Computed values

[hybrid DFT (HSE06)] CdSnO3 in R3c: calculated least direct gap = 2.47 eV [expt.: CdSnO3 (Pnma): band gap = 3.0 eV (powder)]
[r²SCAN+rVV10] AuCrS₂ in R3̄m: volume = 18.9 Å³ per atom [expt.: AuCrS2 (R3m): volume = 18.78 Å³/atom (diffraction)]
[DFT (r2SCAN)] LiAl(SeO₃)₂ in P3: energy of formation = -1.67 eV per atom
[DFT (r2SCAN)] BiAlTeO₆ in Pna2₁: mean electron mass = 1.28 electron masses
[DFT (r2SCAN)] TiMoRe₂ in Fm3̄m: mean absorption of a small sphere in water from 700 to 1350 nm = 2.7 μm² per μm³, mean absorption of a small sphere in water from 400 to 700 nm = 9.4 μm² per μm³
[vdW-DF3-opt2] GeCl in P6₃/mmc: energy of formation = -0.62 eV per atom
[r²SCAN+D4] AlPCl₈ in F4̄3m: net moment = 0.00 μB per atom
[DFT (r2SCAN)] CsNbB2O6 in Cm: hydrostatic piezoelectric coefficient = 13.7 pC/N, largest piezoelectric shear coefficient = 40.0 pC/N, largest coupling of a shear thickness vibration = 22.6 %
[r²SCAN+rVV10, harmonic] ReTe2 in P21/c, element: Te: lowest optical phonon at Γ (negative if imaginary) by r2SCAN = 86 cm⁻¹, highest phonon at Γ without the LO shift by r2SCAN = 243 cm⁻¹, lowest phonon among the waves that double the cell (negative if imaginary) by r2SCAN = 60 cm⁻¹, most imaginary phonon (negative, or 0 if there is none) by r2SCAN = 0 cm⁻¹, top of the phonon spectrum by r2SCAN = 259 cm⁻¹, mean phonon frequency by r2SCAN = 159 cm⁻¹
[r²SCAN+rVV10] LuAgMgCl₆ in P312: volume = 24.4 Å³ per atom
[DFT (r2SCAN)] Li₂SO₄·H₂O in P2₁: volume = 10.2 Å³ per atom [expt.: volume = 10.33 Å³/atom (diffraction)]
[DFT (r2SCAN)] Ag₂GeS₃ in Cmc2₁: mass of the electrons' large polaron = 0.193 mₑ, mass of the holes' large polaron = 1.334 mₑ, Fröhlich coupling α of the electrons = 0.41, binding of the electrons' large polaron = 11.8 meV, Fröhlich coupling α of the holes = 1.04, binding of the holes' large polaron = 30.6 meV
[anisotropic Eliashberg theory in PBEsol] La₃Lu in Pm3̄m: superconducting temperature by anisotropic Eliashberg theory = 4.9 K
[DFT (r2SCAN)] ZrOF₂·3H₂O in Cmcm: electronic permittivity = 2.63
[DFT (r2SCAN)] Lu₄Ir₂Sb₃ in P3̄m1: root-mean-square Fermi velocity = 3.66 10⁵ m/s, ratio of the middle to the lowest plasma frequency = 1.6
[r²SCAN+U] lithium cobalt oxide (LiCoO₂) in P3̄m1: volume = 8.1 Å³ per atom [expt.: LiCoO2 (R-3m): volume = 8.06 Å³/atom (diffraction)]